Calculated properties

MgTiCl6 in P3 was studied in DFT-HSE06, where its formation energy equals -1.7 eV/atom.
Zr2Sn in P4/nmm (fixed Zr2Ge cell) was studied in DFT-r2SCAN, where its bulk modulus equals 173 GPa.
Na2N2F in C2/m was studied in AM05, where its volume equals 13 Å³/atom.
Within DFT-PBEsol, Mn3Ge in Pm-3m (+3% shear, axes [001] and [110]) is found to have a calculated band gap of 0.0 eV. Experiment gives unstrained Mn3Ge (phase not stated) a band gap of 0 eV (a metal, no gap).
PdO2F2 in P-1 (ε_biax = +2.4% in the (100) plane, all other strains zero) was studied in HSE06+D3(BJ), where its calculated band gap equals 2.1 eV.
TaMo2Si2C5 in P3m1 was studied in DFT-HSE06, where its calculated band gap equals 0.0 eV.
HfZr in P-6m2 was studied in DFT-r2SCAN (remark: without LO-TO splitting), where its highest zone-center phonon frequency equals 120 cm-1.
Within PET-MAD-S 1.6 (machine-learned potential), potassium hexafluoropalladate(IV) (K2PdF6) in Fm-3m is found to have a formation energy of -2.3 eV/atom. Measurements on K2PdF6 (P-3m1) find a formation enthalpy of -2040 kJ/mol, or -2.349 eV per atom (at 298 K, by solution calorimetry).
Within DFT-r2SCAN, Hf2VNi3 in R-3m is found to have a volume of 14 Å³/atom.
Within DFT-r2SCAN, W3MoO12 in Pmm2 (-0.5% equibiaxial strain in (010)) is found to have a volume of 14 Å³/atom.
Ba4C2N4Br2ICl in P1 was studied in B3LYP, where its calculated band gap equals 5.3 eV.
Within PET-OMat-S (machine-learned potential), MnRu5Co6 in Cmmm is found to have a shear modulus (Hill average) of 124.5 GPa, a Young's modulus (Hill average) of 300.2 GPa, a Poisson's ratio (Hill average) of 0.206, a longitudinal speed of sound in a polycrystal of 5.655 km/s, a transverse speed of sound in a polycrystal of 3.442 km/s and an elastic Debye temperature of 494.0 K.
Pb2SnS3 in Immm (input symmetry Immm) was studied in SOGGA, where its volume equals 25 Å³/atom.
Within DFT-r2SCAN, Co2Cu3In5 in P3m1 is found to have a net magnetic moment of 0.3 μB/atom.
Within DFT (LDA), C9Fe3O9Te2 in P-1 (under 1.5 GPa) is found to have a mean electron effective mass of 3.55 m_e.
C6H14Cl4CoSb2 in P21/c was studied in SCAN+rVV10, where its net magnetic moment equals 0.1 μB/atom.